Computed values

Within r2SCAN meta-GGA, a nanosheet of GeSb₂Se₂Te₂ (remark: doubtful) is found to have an IP of 5.35 eV.
InGaAlP3 (Cm) (at 2 GPa) was studied in GW (G₀W₀@PBE), where its calculated E_gap equals 2.16 eV.
the Ta-Mn compound TaMn₂ (#194) was studied in DFT (PBEsol), where its formation energy per atom equals -0.27 eV per atom. When it is measured, the formation enthalpy is -43.51 kJ/mol (C14 Laves, MgZn2-type, high-temperature direct synthesis calorimetry).
LiNbO₃ (lithium niobium oxide) (#99) was studied in DFT (PBEsol), where its calculated E_g^dir equals 2.632 eV. When LiNbO3 (R3c) is measured, the smallest direct gap is 4.3 eV (single crystal, 298 K, direct transition).
Within HSE06 hybrid DFT, NaGaTe₂ (sodium gallium telluride) (#140) is found to have a calculated E_gap of 0.78 eV.
Within DFT (PBEsol), WC-type TaC (at 3 GPa) is found to have a crystallographic density D_x of 14.26 g/cm^3, a mean distance to the closest neighbouring atom of 2.251 Å and a shortest distance between tantalum and a neighbouring atom of 2.251 Å. As measured, TaC (face-centred cubic, Fm-3m) at ambient pressure has a density of 14.4 g/cm³ (theoretical density).
Within PBE0, MgCaZnO₃ (magnesium calcium zinc oxide) (#156) is found to have a calculated E_gap of 4.14 eV.
Sc3Zn2CdGa3O12 (Cm) (-2% uniaxial strain along [010]) was studied in DFT (PBEsol), where its distance from Zn to its farthest first-shell neighbor equals 1.972 Å and its average Poisson strain equals 0.672 %.
TiSi₂O₆ (#5) (+2% biaxial strain in the (100) plane, other dimensions held) was studied in r2SCAN meta-GGA, where its static dielectric constant ε_0 equals 5.3.
NaCl-type BaSe was studied in GW (G₀W₀@PBE), where its calculated E_gap equals 3.09 eV. Experimentally, it has a band gap of 3.58 eV.
LiPd4HgAl2 (R-3m) was studied in PET-OMat-S (machine-learned potential) (remark: without LO-TO splitting), where its highest phonon wavenumber at q = 0 (without LO–TO splitting) equals 453 1/cm.
Within MACE-MPA-0 (machine-learned potential), Ba₃ZrHf₂O₉ (barium zirconium hafnium oxide) (#123) (remark: without LO-TO splitting) is found to have a highest phonon wavenumber at q = 0 (without LO–TO splitting) of 736 1/cm.
Cd₃SeTe₂ (#164) was studied in DFT (PBEsol), where its bulk elastic modulus equals 61 GPa.
Within rev-vdW-DF2, SnSi₁₁ (tin silicide) (#156) (remark: doubtful) is found to have an average DOS within approximately ±0.4 eV of the Fermi level of 0.073 states/eV per atom.
Within HSE06@PBE, GaB5As6 (Pmm2) (-2% uniaxial strain along [001]) is found to have a calculated E_g^dir of 1.045 eV.
Within DFT (PBEsol), SbBP₂ (#156) is found to have a crystallographic density D_x of 4.679 g/cm^3, a mean distance to the closest neighbouring atom of 2.150 Å, a unit-cell parameter a of 3.298 Å, a cell parameter along the c axis of 7.329 Å and an average distance from the Sb site to its 4 nearest neighbors of 2.725 Å.
A nanosheet of NbMoS₄ (niobium molybdenum sulfide) (+1.5% uniaxial strain in its plane, at right angles to a shortest lattice vector) was studied in DFT (PBE), where its calculated E_gap equals 0.00 eV.
Ca₃BiCoO₆ (calcium bismuth cobalt oxide) (#167) was studied in PBE+U, where its net spin moment equals 0.00 μ_B/atom.
BePdF₆ (beryllium palladium fluoride) (#148) was studied in WC (remark: doubtful), where its electron effective mass equals 3.46 m₀.
HfN (hafnium nitride) (#194) (+3.6% uniaxial strain along [0001], other dimensions held) was studied in DFT (PBE) (remark: doubtful), where its mean Fermi speed equals 5.025 10⁵ m/s.
Within PET-OMat-S (machine-learned potential), AuNiPdSn (P3m1) is found to have a bulk elastic modulus of 98 GPa.
HfZrTiSe₆ (hafnium zirconium titanium selenide) (#156) was studied in MACE-MPA-0 (machine-learned potential) (remark: without LO-TO splitting), where its highest phonon wavenumber at q = 0 (without LO–TO splitting) equals 222 1/cm.
Within SevenNet-l3i5 (machine-learned potential), Pb8S2Se3Te3 (Pmm2) (-1% uniaxial strain along [001]) is found to have a strain energy E_s of 0.565 meV per atom and a uniaxial stress (+ tensile, − compressive) of -0.584 GPa.
Within HSE06 hybrid DFT, SnLi₂TeO₆ (#146) is found to have a calculated E_gap of 3.13 eV. As measured, SnLi2TeO6 (Pnn2) has a band gap of 4.0 eV.